Simulation summary

cubic SnBaO3, +1.5% uniaxial deformation along [110] by HSE06 -> calculated lowest direct band-gap energy E_dir 2.865 eV; vs expt.: unstrained SnBaO3 (cubic perovskite, Pm-3m): smallest direct gap 3.57 eV (single crystal, 300 K, STEM-EELS)
TiGeO4 (Cmmm) by MACE-MPA-0 (machine-learned potential) -> minimum optical phonon frequency ω_min at the Γ point (imaginary modes negative) 107.7 cm⁻¹